| crystal | symmetry | system | lab value | theory | remark | result |
|---|---|---|---|---|---|---|
| rhombohedral RuAg | R-3m | - | - | r²SCAN | - | calculated E_g 0.00 eV |
| trigonal Ru2Ir | P-3m1 | - | Ru2Ir (alloy, P63/mmc): bulk modulus = 316 GPa (X-ray diffraction in a diamond anvil cell) | PET-OMAD-S (machine-learned potential) | - | bulk modulus B_0 335 GPa |
| cubic CaCd | Pm-3m | on the lattice of SrCd | - | MACE-MPA-0 (machine-learned potential) | - | modulus of rigidity (Hill average) 12.59 GPa; VRH Young's modulus 28.53 GPa; elastic constant C11 26.29 GPa; elastic constant C12 6.29 GPa; elastic constant C44 14.69 GPa; polycrystalline Poisson's ratio ν (Hill average) 0.133 |
| rhombohedral MgPbSe2 | R-3m | - | - | PET-MAD-S 1.6 (machine-learned potential) | - | heat of formation -1.04 eV per atom |
| hcp scandium | - | - | a = 3.309, c = 5.268 Å (hcp), density = 2.99 g/cm³ (hex) | GGA-PBEsol | - | length of lattice vector a 3.278 angstrom; length of lattice vector c 5.084 angstrom; D_calc 3.156 g/cc; avg. NN distance r_NN 3.169 angstrom |
| orthorhombic HfScB4 | Pmmm | - | - | GGA-PBE | - | calculated E_g 0.00 eV |
| rhombohedral silver tantalate | R-3c | - | AgTaO3 (R3c): volume = 12.10 Å³/atom (diffraction) | GGA-PBEsol | - | average volume per atom 12.0 Å³/atom |
| rock-salt magnesium selenide | - | - | - | GGA-PBEsol | without LO-TO splitting | highest-frequency Γ mode without LO–TO splitting 190 cm-1 |